| Formula | Space group | Theory | Mean atomic volume [Å3/atom] | lab value |
|---|---|---|---|---|
| Ti3SiC2 | P63/mmc | r2SCAN | 12 | volume 11.89 Å³/atom (diffraction) |
| ZnWN2 | P6_3mc, hexagonal | HSE06+D3 | 10 | - |
| Gd(CN2)F | Cmcm, orthorhombic | r2SCAN | 12 | - |
| Sr3Ni4Ge4 | Immm, orthorhombic | r2SCAN | 20 | - |